DFT results

ErPdSb (F-43m); HSE06; mean atomic volume 23.0 Å³/atom
SrBi2O6 (P-31m); PBEsol; mean atomic volume 16.0 Å³/atom [measured: volume = 15.77 Å³/atom (diffraction)]
α-SiZr; r2SCAN-L; mean atomic volume 17.6 Å³/atom [measured: volume = 17.41 Å³/atom (diffraction)]
tetragonal CuFeS$_{2}$ (I$\bar{4}$2d); OFR2; mean atomic volume 17.4 Å³/atom [measured: volume = 18.22 Å³/atom (diffraction)]
η-AuSn$_{4}$ (Ccce); r2SCAN; mean atomic volume 25.6 Å³/atom [measured: AuSn4 (Aea2): volume = 24.84 Å³/atom (diffraction)]
BaHo2CuO5 (Pnma); HSE06; mean atomic volume 13.5 Å³/atom [measured: volume = 13.67 Å³/atom (diffraction)]
monoclinic AlBr$_{3}$ (P2$_{1}$/c); PET-MAD (a learned potential that was trained on r2SCAN), at its own relaxed structure and not DFT's; mean atomic volume 35.4 Å³/atom [measured: volume = 33.86 Å³/atom (diffraction)]
α-NaO$_{3}$V; PET-OMATPES (a learned potential that was trained on r2SCAN), at its own relaxed structure and not DFT's; mean atomic volume 13.7 Å³/atom [measured: NaO3V (Cc): volume = 13.74 Å³/atom (diffraction)]
β-CN$_{2}$Sr (R$\bar{3}$m); BEEF-vdW; mean atomic volume 17.8 Å³/atom [measured: volume = 17.12 Å³/atom (293 K, diffraction)]
pyrochlore O$_{7}$Ti$_{2}$Y$_{2}$; r2SCAN; mean atomic volume 11.7 Å³/atom [measured: volume = 11.70 Å³/atom (293 K, diffraction)]
brucite H$_{2}$MgO$_{2}$; r2SCAN+D3; mean atomic volume 7.8 Å³/atom [measured: volume = 8.20 Å³/atom (diffraction)]
CeS (Fm-3m); PBEsol; mean atomic volume 22.0 Å³/atom [measured: volume = 24.11 Å³/atom (diffraction)]
Bi2Hg3S2Cl8 (C2/m); rev-vdW-DF2; mean atomic volume 26.9 Å³/atom [measured: volume = 26.40 Å³/atom (293 K, diffraction)]
D019 Al$_{3}$La; B3LYP; mean atomic volume 23.2 Å³/atom
orthorhombic Se$_{4}$Sn$_{2}$Sr (Fdd2); MS2 (remark: it relaxed far from the starting structure); mean atomic volume 30.2 Å³/atom [measured: volume = 28.99 Å³/atom (293 K, diffraction)]
mullite-type BiMn$_{2}$O$_{5}$; HSE06; mean atomic volume 11.6 Å³/atom [measured: volume = 11.59 Å³/atom (diffraction)]
Ba2SmInTe5 (Cmc21); PBE; mean atomic volume 37.7 Å³/atom [measured: volume = 35.76 Å³/atom (153 K, diffraction)]
α-MnMoO$_{4}$; PBE; mean atomic volume 14.4 Å³/atom [measured: volume = 14.23 Å³/atom (diffraction)]
orthorhombic ClOTi (Pmmn); r2SCAN+D3; mean atomic volume 16.8 Å³/atom [measured: volume = 17.06 Å³/atom (diffraction)]
Mn3O4 (I41/amd); rev-vdW-DF2; mean atomic volume 11.0 Å³/atom [measured: volume = 11.25 Å³/atom (295 K, diffraction)]
cotunnite-type Cl$_{2}$Sn; LAK; mean atomic volume 28.4 Å³/atom [measured: volume = 26.49 Å³/atom (diffraction)]
Cu6Sn5 (C2/c); vdW-DF2; mean atomic volume 21.0 Å³/atom [measured: volume = 17.78 Å³/atom (diffraction)]
Mo5Ge3 (P63/mcm); PBEsol; mean atomic volume 15.0 Å³/atom
trigonal Br$_{2}$Fe (P$\bar{3}$m1); PBE0; mean atomic volume 29.4 Å³/atom [measured: volume = 25.63 Å³/atom (293 K, diffraction)]